Simulation summary

[DFT (r2SCAN)] tetragonal Ca₂Rh₄InGe₃ (P4̄m2, tetragonal): volume per atom = 19 Å³/atom
[r2SCAN+rVV10] C12H16Cl3N8Ru (C2/c): volume per atom = 11 Å³/atom
[r2SCAN+U] rhombohedral TlBe₂MoF₈ (R3̄, rhombohedral): volume per atom = 14 Å³/atom
[DFT (r2SCAN)] hexagonal Laves phase ZrV₂: volume per atom = 17 Å³/atom [experiment: ZrV2 (Fd-3m): volume = 17.15 Å³/atom (diffraction)]
[DFT (r2SCAN)] LaSc2NiRh2Sn3 (Amm2): volume per atom = 20 Å³/atom
[DFT (r2SCAN)] tetragonal CaCo₂As₂ (P4/nmm, tetragonal): volume per atom = 16 Å³/atom
[DFT (r2SCAN)] hexagonal CuAuGa₂O₄ (P6̄m2, hexagonal): volume per atom = 11 Å³/atom
[DFT (r2SCAN)] Sr2Pd2Cu (Immm): volume per atom = 23 Å³/atom
[DFT (r2SCAN)] triclinic La₅Co₃ (P1̄, triclinic): volume per atom = 27 Å³/atom
[DFT (r2SCAN)] TiV2Ga (Cmcm): volume per atom = 15 Å³/atom
[r2SCAN+rVV10] triclinic AgH₂Cl₄ (P1̄, triclinic): volume per atom = 21 Å³/atom
[DFT (r2SCAN)] YCuPH (P4/nmm): volume per atom = 14 Å³/atom
[r2SCAN+rVV10] monoclinic Ba₂CaSnSe₄ (P2/m, monoclinic): volume per atom = 31 Å³/atom
[DFT (r2SCAN)] orthorhombic Ca₃Co₂Ga₉ (Immm, orthorhombic): volume per atom = 18 Å³/atom
[r2SCAN+U] monoclinic La₂NiRhO₆ (C2/m, monoclinic): volume per atom = 12 Å³/atom
[r2SCAN+rVV10] Na3Bi3PaSe8 (R-3m): volume per atom = 28 Å³/atom